Simulation summary

formula; space group; case; functional; remark; result; experiment
CaPb3OSe3; P4/mmm; -; r2SCAN+rVV10; -; "density 7.30 g/cm³; energy above competing phases 352 meV/atom; cohesive energy 3.78 eV/atom; states at Fermi level 0.01 per eV per atom"; -
EuYBiAuO6; P-1; (100) surface; r2SCAN; -; surface energy 0.7 J/m²; -
CoFeVO5; Pnma; -; r2SCAN+U; -; lead of parallel spins over the best other order -55.8 meV per magnetic atom; -
K₅SiN₃; #2; -; r2SCAN; the magnetic order is undecided; "largest atomic moment 0.21 μB; magnetisation 0.00 T; size of the spin polarisation at Fermi level 0.00 %; lead of parallel spins over the best other order -1 meV per magnetic atom"; -
CuAl₂O₄ (copper(II) aluminate); #82; double counting: following, bands: r2scan, kelvin: 600; r2SCAN+DMFT at 600 K, paramagnetic; -; "gap of the paramagnet by DMFT 4.6 eV; paramagnet's largest lasting local moment along one axis by DMFT 1.00 μB; largest instantaneous local moment along one axis by DMFT 0.98 μB"; -
FeGaAl; Fdd2; no spin; r2SCAN; -; "density 6.72 g/cm³; cohesive energy 3.77 eV/atom"; -
Fe₂O₃ (iron sesquioxide); #74; -; r2SCAN+U; -; magnetic moment 0.5 μB per atom; Fe2O3 (γ, spinel, Fd-3m): saturation moment per atom 0.46 μB
BaZnSb₂O₅; #15; -; r2SCAN; -; magnetic moment 0.0 μB per atom; -
ScFeAsTe; #156; -; r2SCAN; -; formation energy -0.7 eV per atom; -
Rb₃PdO₂; #92; -; r2SCAN; -; "density 4.40 g/cm³; energy above competing phases 8 meV/atom; cohesive energy 2.99 eV/atom"; -
LiAl(CO₃)₂·10H₂O; #2; -; r2SCAN+rVV10; -; formation energy -1.3 eV per atom; -
HTB-FeF3; Cmcm; -; r2SCAN; -; volume 15 Å³ per atom; FeF3 (R-3c): volume 12.98 Å³/atom (diffraction)
PbAlF₇; #13; -; r2SCAN; -; volume 12 Å³ per atom; -
GaMoSbSe₅; #5; -; r2SCAN+rVV10; -; computed least direct gap 0.40 eV; -
Cu₂Ga₃; #123; -; r2SCAN; -; formation energy 0.0 eV per atom; -
W3MnSi8; P4/mmm; (001) surface; r2SCAN; -; surface energy 2.4 J/m²; -
TiO₂ (titanium(IV) oxide); #224; -; HSE06; -; computed least direct gap 4.47 eV; TiO2 (anatase, I41/amd): smallest direct gap 3.5 eV
Ge₂TcO₆; #58; -; HSE06; -; formation energy -1.6 eV per atom; -
SnIrTeSe₆; #2; -; r2SCAN+rVV10; -; "density 6.12 g/cm³; energy above competing phases 71 meV/atom; cohesive energy 3.54 eV/atom; states at Fermi level 0.11 per eV per atom"; -
Cs₄VS₄; #137; (221) facet; r2SCAN+rVV10; -; surface energy 0.3 J/m²; -
Mo₂CoNiPt₃; #12; -; r2SCAN; -; volume 14 Å³ per atom; -
Lu₄O₅; #12; -; r2SCAN; -; "density 9.86 g/cm³; energy above competing phases 99 meV/atom; cohesive energy 6.98 eV/atom"; -
VNiSi₂; #58; -; r2SCAN; -; "density 5.68 g/cm³; energy above competing phases 55 meV/atom; cohesive energy 5.13 eV/atom; states at Fermi level 0.42 per eV per atom"; -
Sn₂Sb₂O₅; #10; -; r2SCAN+rVV10; -; magnetic moment 0.0 μB per atom; -